DFT results

Compound, Symmetry, Case, Method, Remark, Result, experiment
tetragonal Nd₂O₄Pd, I4/mmm, -, r2SCAN, 4f moments left out, net magnetic moment 0.00 μB/atom, -
tetragonal NTa₂Zr, P4/nmm, -, r2SCAN, -, formation energy -0.95 eV/atom, -
cubic AgInZr, F4̄3m, -, r2SCAN, -, bulk modulus 100 GPa, -
trigonal MgN₂Zn₂, P3̄m1, -, HSE06+D3, -, calculated least direct gap 1.68 eV; density 5.79 g/cm³; energy above competing phases 28 meV/atom, -
Pd4AuB, C2/m, -, r2SCAN, -, formation energy -0.22 eV/atom, -
trigonal Ge₄Ir, P3₁21, (101̄0)-oriented surface, r2SCAN, -, surface energy 1.10 J/m2, -
tetragonal Ag₂SiTe₄Zn, I4̄2m, -, r2SCAN+rVV10, -, volume 29.5 Å³/atom, -
cubic Al₂NZr₃, P4₁32, (210)-oriented surface, r2SCAN, -, surface energy 1.97 J/m2, -
antiperovskite CuFe₃N, -, (211)-oriented surface, r2SCAN, -, surface energy 1.95 J/m2, -
cubic Cr₄MnS₈Zn, F4̄3m, -, r2SCAN, -, formation energy -1.09 eV/atom, -
cubic OTaZr₃, Pm3̄m, -, r2SCAN, -, shear modulus 74 GPa; Young's modulus 192 GPa, -
tetragonal ordered Hg₀.₄Cd₀.₄Zn₀.₂Te, I4̄m2, -, "r2SCAN+rVV10, harmonic", -, lowest optical phonon at Γ (negative if imaginary) by r2SCAN 14 cm⁻¹; highest phonon at Γ without the LO shift by r2SCAN 175 cm⁻¹; lowest phonon among the waves that double the cell (negative if imaginary) by r2SCAN 13 cm⁻¹; top of the phonon spectrum by r2SCAN 181 cm⁻¹, -
Sc2TeO6, P321, -, HSE06, -, calculated least direct gap 5.07 eV, -
rhombohedral AlBiO₃, -, -, r2SCAN+rVV10, -, density 8.59 g/cm³; energy above competing phases 29 meV/atom; cohesive energy 5.29 eV/atom, "density = 8.201 g/cm³ (perovskite, from unit-cell volume)"
tetragonal Ag₂BaGeS₄, I4̄2m, -, an optimally tuned hybrid (PBE-based), -, tuned share of exact exchange at short range 28.2 %; spread of the Wannier function that it's tuned on 2.45 Å², -
tetragonal Au₄U, I4/m, (110)-oriented surface, r2SCAN, "on (110), O next to U, H to Au and U", barrier to splitting adsorbed H2O in r2SCAN 0.78 eV; barrier to splitting gaseous H2O in r2SCAN 0.12 eV; energy of H2O's fragments side by side in r2SCAN -0.74 eV; transition-state energy for splitting H2O in r2SCAN 0.124 eV, -
tetragonal PbPd₅Se₂, I4/mmm, -, r2SCAN, -, net magnetic moment 0.00 μB/atom, -
CuFe2V3O12, P-1, -, r2SCAN+U, -, volume 12.9 Å³/atom, -
monoclinic aluminium sulfide, Cc, -, r2SCAN, -, shear modulus 26 GPa; Young's modulus 64 GPa, -
monoclinic LaMnO₆SbSr, Pc, -, r2SCAN+U, -, formation energy -2.73 eV/atom, -
cubic BeTe₄Zn₃, P4̄3m, -, an optimally tuned hybrid with spin-orbit coupling, -, calculated band gap 2.87 eV, -
monoclinic Ba₂S₄V, P2₁/m, -, r2SCAN+rVV10, -, density 3.99 g/cm³; energy above competing phases 17 meV/atom; cohesive energy 5.00 eV/atom, -
rhombohedral BiNd₃O₆, R3̄, -, r2SCAN, -, bulk modulus 130 GPa, -
monoclinic Al₇CoO₃₂W₈, Cm, -, r2SCAN+U, -, volume 9.9 Å³/atom, -
orthorhombic Ge₂NiPr, Cmcm, -, r2SCAN, -, bulk modulus 104 GPa, -
monoclinic CrFO₄Y, P2₁/c, -, r2SCAN, -, volume 13.1 Å³/atom, -
triclinic CrF₃₆Y₁₁, P1, -, r2SCAN, -, volume 11.5 Å³/atom, -
monoclinic ordered PbIn₁.₈₇₅Ga₀.₁₂₅O₅, Cm, -, HSE06, -, calculated band gap 1.60 eV, -
Zn2ScSbO6, R3, -, r2SCAN, -, elongation of the equilibrium shape 1, -
wurtzite-kesterite Ag₂S₄SiZn, -, atoms: as cut, G₀W₀@r2SCAN, -, calculated band gap by G0W0 3.13 eV, "optical gap = 3.28 eV (at an unstated temperature, by diffuse reflectance spectroscopy)"
orthorhombic ErFeRu, Imma, "neutral iron vacancy (VFe), iron chemical potential at its upper limit", r2SCAN+rVV10, -, formation energy 2.09 eV, -
orthorhombic BeSe₂Zn, Pna2₁, -, HSE06, -, calculated band gap 3.68 eV, -